diamond-structure Pb in Fd-3m
functional: DFT (r2SCAN)
N(E) within ~0.4 eV of EF: 0.273 states/eV per atom
highest zone-center phonon frequency of the computed cell: 113.4 1/cm

ZrAu2Zn in Fm-3m
functional: rSCAN
N(E) within ~0.2 eV of EF: 0.386 states/eV per atom
average Fermi velocity: 7.074 10⁵ m/s

BaZn2As2 in P4/mmm
functional: DFT (r2SCAN)
lowest ω_opt(Γ) (< 0 if imaginary): 23.22 1/cm

CaLaBiTe in R3m
functional: hybrid DFT (HSE06)
calculated smallest valence-to-conduction band gap at the same k-point: 1.439 eV

Ti2RuZn in P4/mmm, uniaxial [001] strain of -1%
functional: MS1
cell volume per atom: 14.8 A^3/atom

sudovikovite (PtSe2), uniaxial [11-20] strain of +0.5%
functional: DFT (LDA)
remark: doubtful: it relaxed to a cell whose proportions differ from the given one's by over 8%; without LO-TO splitting
ω_max(Γ): 220 1/cm

TaPd2 in Immm, +2.4% (001) biaxial strain
functional: hybrid DFT (HSE06)
average Fermi velocity: 5.849 10⁵ m/s
strain energy per atom: 19.57 meV atom⁻¹
mean in-plane stress σ∥ (positive = tensile): 8.194 GPa

SnSi2CGe2 in I-4m2
functional: hybrid DFT (HSE06)
heat of formation: 0.47 eV per atom

Ce2N2Se in P-3m1, -2% biaxial strain in the (0001) plane
functional: hybrid DFT (HSE06)
lowest ω_opt(Γ) (< 0 if imaginary): 120.0 1/cm

CaCu2O4 in I41/a, in the unit cell of SrCu2O4
functional: r²SCAN0
calculated smallest valence-to-conduction band gap at the same k-point: 2.954 eV

HgZn3Se3Te in R3m
functional: Stillinger-Weber (force field)
G_Hill: 25.70 GPa
VRH Young's modulus: 68.22 GPa
elastic stiffness c11: 117.4 GPa
elastic stiffness c12: 54.73 GPa
elastic stiffness c13: 41.07 GPa
elastic stiffness c33: 91.25 GPa

Zr2In in I4/mmm
functional: DFT-PBEsol
remark: without LO-TO splitting
ω_max(Γ): 178 1/cm

In4BP5 in R3m
functional: PET-OMat-S (machine-learned potential)
cell volume per atom: 23.5 A^3/atom

YOF in F-43m, in the unit cell of LaOF
functional: DFT-PBEsol
remark: without LO-TO splitting
ω_max(Γ): 314 1/cm

MgLu2GeO6 in R3
functional: SevenNet-0+D3(BJ) (machine-learned potential)
elastic stiffness c44: 75.52 GPa
νH: 0.267
speed of sound (longitudinal, polycrystalline): 5.342 km s⁻¹
polycrystalline transverse sound velocity: 3.010 km s⁻¹
Debye temperature from elastic wave velocities: 445.9 K

HfIn3N4 in Pm-3m, +0.8% (110) biaxial strain
functional: DFT-PBEsol
lowest ω_opt(Γ) (< 0 if imaginary): 89.27 1/cm

BaN6 in Fddd
functional: optB88-vdW
electron effective mass m*: 0.84 m0

BaPtIrGe2 in I-4m2
functional: DFT (LDA)
N(E) within ~0.2 eV of EF: 0.427 states/eV per atom

Bi2Se2Te in I4/mmm
functional: HISS
cell volume per atom: 29.8 A^3/atom
observed: Bi2Se2Te (R-3m): volume = 29.43 Å³/atom (diffraction)

ilmenite-type LiNbO3 in R-3
functional: DFT-PBEsol
lowest ω_opt(Γ) (< 0 if imaginary): 168.2 1/cm
ε∞ (isotropic average): 4.489
direction-averaged n(0): 2.119
Δn (ne − no): -0.420
observed: LiNbO3 (R3c): electronic permittivity = 4.5 (single crystal, at 1060 nm, square of refractive index at 1.06 um), refractive index = 2.2 (at 1550 nm), size of the birefringence = 0.09 (single crystal, at 589 nm)

NbCu5 in Cmmm
functional: DFT-PBEsol
heat of formation: 0.11 eV per atom

TiRuNiZn in Pmmm, in the unit cell of ScRuNiZn
functional: DFT (LDA)
remark: doubtful
N(E) within ~0.2 eV of EF: 0.264 states/eV per atom

zinc-blende ZnO, uniaxial [110] strain of -1.6%
functional: DFT-PBEsol
remark: without LO-TO splitting
ω_max(Γ): 398 1/cm
observed: unstrained ZnO (P63mc): highest zone-centre phonon = 551.7 cm⁻¹ (single crystal, 10 K, inelastic neutron scattering)

Ag2InGaSe2Te2 in C2, +1% biaxial strain in the (001) plane
functional: hybrid DFT (HSE06)
remark: without LO-TO splitting
ω_max(Γ): 222 1/cm